Calculated properties

We ran TM on B2 RuGa (Pm-3m) (-0.75% biaxial strain in the (001) plane) and found that its volume per atom is 13.4 Å³/atom. Experimentally, unstrained RuGa (Pm-3m) has a volume of 13.64 Å³/atom (diffraction).
We ran HSE12s on hexagonal Mn2Ni3Ge (P6_3/mmc) (remark: doubtful) and found that its volume per atom is 14.8 Å³/atom.